| compound | space group | case | theory | remark | calculated E_gap [eV] | expt. |
|---|---|---|---|---|---|---|
| ordered GeTe0.4S1.6 | I-4 | - | DD-r2SCANH with spin-orbit coupling | - | 2.76 | - |
| Ti2BN | Cm | - | r²SCAN | - | 0.00 | - |
| ZnSnTeO6 | P312 | - | r²SCAN | - | 2.09 | - |
| RbIr4GaAl2Ge | I4mm | - | r2SCAN+rVV10 | - | 0.00 | - |
| Cs2W3O8F4 | C2 | - | HSE06 | - | 4.21 | - |
| BaMgSe2 | Pnma | - | HSE06 | - | 2.93 | - |
| Ti6PNS13 | R3 | - | HSE06+D3 | - | 1.08 | - |
| Na3LiWO5 | P-1 | - | evGW0 | - | 6.38 | - |
| Cs2TeCl2F4 | C2/c | - | r²SCAN | - | 3.83 | - |
| silver sulfide (Ag2S) | Cmcm | - | HSE06 | - | 1.84 | Ag2S (P21/c): band gap 1.1 eV (approximate) |
| Pb4Ho3LuO14 | R-3m | start: r²SCAN | GW (G0W0@r2SCAN) | 4f levels left out | 2.42 | - |
| PbBO3 | R-3 | - | HSE06 | - | 2.57 | - |
| SrHPO4 | P212121 | - | HSE06 | - | 7.09 | - |
| Mn4Rh6CuAuIn4 | P2_1 | - | r²SCAN | - | 0.00 | - |
| SmZnAsO | R-3m | start: r²SCAN | GW (G0W0@r2SCAN) | 4f levels left out | 1.81 | SmZnAsO (P4/nmm): band gap 1.9 eV (optical) |
| arsenic pentoxide (As2O5) | C2/c | - | HSE06 | - | 4.01 | - |